TbMn6Sn6 (P6/mmm): calculated and measured properties

Lattice constant a
- expt.: 5.531 Å
- expt.: 5.53 Å (295 K, powder X-ray diffraction)
- calculated, PBE: 5.455 Å

Lattice constant c
- expt.: 9.023 Å (HfFe6Ge6 type)
- expt.: 9.02 Å (295 K, powder X-ray diffraction)
- expt.: 9.022 Å (hexagonal HfFe6Ge6 type, single crystal, single-crystal X-ray diffraction)
- expt.: 9.023 Å (HfFe6Ge6-type hexagonal, 300 K, powder XRD)
- calculated, PBE: 8.989 Å

Volume
- expt.: 18.38 Å³/atom (diffraction)
- calculated, r2SCAN: 19.69 Å³/atom
- calculated, PBE: 17.82 Å³/atom